First-principles data

At the r2SCAN meta-GGA level, Cu substituting for Ge in Ti5Ge3 (space group P63/mcm) (1 in 12) shows a unit-cell parameter a of 7.532 Å, a lattice constant c of 5.202 Å, a ⟨d⟩ from the doped site to its 11 NNs of 2.733 Å and a ΔV_atom/V_atom of -0.356 %.
According to r2SCAN meta-GGA, rhombohedral Sc2CS (space group R-3m) has a unit-cell parameter a of 3.459 Å and a lattice constant c of 17.76 Å.
At the r2SCAN meta-GGA level, Se_Po in cubic CuRa2PoO6 (space group Fm-3m) (1 out of 4) shows a unit-cell parameter a of 8.323 Å, a ⟨d⟩ from the doped site to its 6 NNs of 1.831 Å and a ΔV_atom/V_atom of -1.938 %.
According to HSE06 hybrid DFT, Si_Sb in monoclinic SnCs2Sb2 (space group C2/c) (1 out of 12) has a unit-cell parameter a of 11.06 Å, a unit-cell parameter b of 15.62 Å, a lattice constant c of 7.495 Å, a ⟨d⟩ from the doped site to its 2 NNs of 2.665 Å and a ΔV_atom/V_atom of -0.795 %.
At the r2SCAN meta-GGA level, B4P2AsSb (space group Pmm2) shows a unit-cell parameter a of 3.370 Å, a unit-cell parameter b of 6.744 Å and a lattice constant c of 4.794 Å.
According to r2SCAN meta-GGA, Sb_Sn (site 1 of 2) in trigonal Sn2In4Au3 (space group P3m1) (1 out of 8) has a unit-cell parameter a of 4.714 Å, a lattice constant c of 11.36 Å, a ⟨d⟩ from the doped site to its 4 NNs of 2.880 Å and a ΔV_atom/V_atom of 0.195 %.
According to r2SCAN meta-GGA, K substituting for Zr (site 1 of 4) in Zr5Te6 (space group P-3m1) (1 in 15) has a unit-cell parameter a of 12.21 Å, a lattice constant c of 6.931 Å, a ⟨d⟩ from the doped site to its 6 NNs of 3.163 Å and a ΔV_atom/V_atom of 3.490 %.
According to r2SCAN meta-GGA, I_Te (4-fold site) in hexagonal InK6Te4Cl (space group P63mc) (1 out of 8) has a unit-cell parameter a of 11.46 Å, a lattice constant c of 8.217 Å, a mean shortest interatomic distance from the doping site of 3.474 Å and a ΔV_atom/V_atom of 3.035 %.
According to r2SCAN meta-GGA, rubidium substituting for potassium in potassium strontium cadmium oxide K2SrCd2O4 (space group C2/m) (substituted fraction x = 1/6) has a unit-cell parameter a of 12.68 Å, a unit-cell parameter b of 3.743 Å, a lattice constant c of 9.053 Å, a ⟨d⟩ from the doped site to its 5 NNs of 2.837 Å and a ΔV_atom/V_atom of 1.226 %.
According to r2SCAN meta-GGA, Mo_Ga in 2H-GaAs (1 out of 18) has a unit-cell parameter a of 4.000 Å, a lattice constant c of 6.598 Å, a ⟨d⟩ from the doped site to its 4 NNs of 2.450 Å and a ΔV_atom/V_atom of 0.505 %.
At the r2SCAN meta-GGA level, tetragonal In3AgSb2Te2 (space group P-4m2) shows a unit-cell parameter a of 4.609 Å and a lattice constant c of 13.06 Å.
According to HSE06 hybrid DFT, orthorhombic CdAg2Br4 (space group Fmm2) has a unit-cell parameter a of 8.909 Å, a unit-cell parameter b of 8.904 Å, a lattice constant c of 12.06 Å, a ρ_calc of 4.497 g/cm^3, an average distance from each atom to its closest neighbor of 2.656 Å and a mean nearest-neighbour (NN) distance of cadmium for a coordination number of 4 of 2.630 Å.
At the r2SCAN meta-GGA level, tetragonal Pd9TiMg2 (space group P4/mmm) shows a unit-cell parameter a of 3.911 Å and a lattice constant c of 11.81 Å.
At the r2SCAN meta-GGA level, rhombohedral Ti3Nb2C5 (space group R-3m) shows a unit-cell parameter a of 3.110 Å and a lattice constant c of 37.96 Å.
According to HSE06 hybrid DFT, monoclinic TlSbP2S6 (space group P21) has a unit-cell parameter a of 6.700 Å, a unit-cell parameter b of 8.044 Å and a lattice constant c of 9.822 Å. Experimentally, it has a = 6.596, b = 7.588, c = 9.669 Å (293 K, powder X-ray diffraction, on the paper's own axes).
According to r2SCAN meta-GGA, In_Ga (site 1 of 3) in tetragonal Ga4AuPd3Sr2 (space group P-4m2) (1 out of 16) has a unit-cell parameter a of 4.497 Å, a lattice constant c of 10.15 Å, a ⟨d⟩ from the doped site to its 4 NNs of 2.693 Å and a ΔV_atom/V_atom of 0.972 %.
At the r2SCAN meta-GGA level, tetragonal Ga2NiV (space group P4/mmm) shows a unit-cell parameter a of 2.722 Å, a lattice constant c of 6.935 Å, a ρ_calc of 8.052 g/cm^3, an average distance from each atom to its closest neighbor of 2.541 Å and a shortest nearest-neighbor distance of 2.489 Å.
At the r2SCAN meta-GGA level, tetragonal Sc5CN4 (space group I4/m) shows a unit-cell parameter a of 7.189 Å and a lattice constant c of 4.508 Å.
At the r2SCAN meta-GGA level, orthorhombic SnV5 (space group Cmmm) shows a unit-cell parameter a of 4.347 Å, a unit-cell parameter b of 12.48 Å, a lattice constant c of 3.195 Å, a ρ_calc of 7.154 g/cm^3, an average distance from each atom to its closest neighbor of 2.551 Å and a shortest nearest-neighbor distance of 2.507 Å.
According to r2SCAN+D3(BJ), P_Se (next to 3 Pt) in rhombohedral NiPt3Se8 (space group R-3m) (1 out of 32) has a unit-cell parameter a of 7.297 Å, a lattice constant c of 16.77 Å, a ⟨d⟩ from the doped site to its 3 NNs of 2.356 Å and a ΔV_atom/V_atom of -1.132 %.
At the r2SCAN meta-GGA level, Ag6TaNbTe8 (space group P-4m2) shows a unit-cell parameter a of 9.093 Å and a lattice constant c of 6.429 Å.
At the r2SCAN meta-GGA level, tetragonal InPt8 (space group I4/mmm) shows a unit-cell parameter a of 8.424 Å, a lattice constant c of 3.975 Å, a ρ_calc of 19.73 g/cm^3, an average distance from each atom to its closest neighbor of 2.802 Å and a mean nearest-neighbour (NN) distance of platinum for a coordination number of 12 of 2.808 Å.
According to r2SCAN meta-GGA, tetragonal NbYSi (space group I4/mmm) has a unit-cell parameter a of 3.991 Å, a lattice constant c of 15.62 Å, a ρ_calc of 5.604 g/cm^3, an average distance from each atom to its closest neighbor of 2.822 Å and a shortest nearest-neighbor distance of 2.765 Å.
According to DFT (PBEsol), pyrochlore-type Zr2La2O7 has a unit-cell parameter a of 10.74 Å. In experiments on it, a = 10.808 Å (diffraction).
At the r2SCAN meta-GGA level, Ag_Li in orthorhombic Sn4IrLi (space group Fmmm) (1 out of 4) shows a unit-cell parameter a of 9.393 Å, a unit-cell parameter b of 9.398 Å, a lattice constant c of 11.45 Å, a ⟨d⟩ from the doped site to its 10 NNs of 2.955 Å and a ΔV_atom/V_atom of 1.078 %.
At the DFT (PBEsol) level, Zn_Si (site 2 of 2) in orthorhombic SiO2 (space group P212121) (1 out of 8) shows a unit-cell parameter a of 7.152 Å, a unit-cell parameter b of 7.287 Å, a lattice constant c of 7.150 Å, a ⟨d⟩ from the doped site to its 4 NNs of 1.879 Å and a ΔV_atom/V_atom of 4.907 %.
According to r2SCAN meta-GGA, tetragonal HgAg2Br4 (space group I-42m) has a unit-cell parameter a of 6.077 Å, a lattice constant c of 12.18 Å, a ρ_calc of 5.433 g/cm^3, an average distance from each atom to its closest neighbor of 2.674 Å and a shortest nearest-neighbor distance of 2.664 Å.
At the r2SCAN meta-GGA level, monoclinic AgCr2S4 (space group C2/m) shows a unit-cell parameter a of 13.65 Å, a unit-cell parameter b of 3.494 Å, a lattice constant c of 5.969 Å, a ρ_calc of 4.383 g/cm^3, an average distance from each atom to its closest neighbor of 2.397 Å and a conventional unit-cell parameter β of 115.2 deg.
According to r2SCAN meta-GGA, Sb substituting for Se in Cd7S5Se2 (space group I-4m2) (1 in 4) has a unit-cell parameter a of 4.183 Å, a lattice constant c of 42.71 Å, a ⟨d⟩ from the doped site to its 4 NNs of 2.761 Å and a ΔV_atom/V_atom of 1.374 %.
At the r2SCAN meta-GGA level, In_Ir (site 1 of 3) in tetragonal NiIr4La2Ge3 (space group P-4m2) (1 out of 12) shows a unit-cell parameter a of 4.212 Å, a lattice constant c of 10.49 Å, a ⟨d⟩ from the doped site to its 4 NNs of 2.695 Å and a ΔV_atom/V_atom of 1.710 %.
At the r2SCAN meta-GGA level, Si_As (next to 3 Ir and 6 Zr) in trigonal IrZrAs (space group P31m) (1 out of 9) shows a unit-cell parameter a of 6.571 Å, a lattice constant c of 4.007 Å, a ⟨d⟩ from the doped site to its 9 NNs of 2.667 Å and a ΔV_atom/V_atom of -0.371 %.
According to r2SCAN meta-GGA, In2GaAl5As8 (space group Pm) has a unit-cell parameter a of 7.084 Å, a unit-cell parameter b of 4.085 Å and a lattice constant c of 13.55 Å.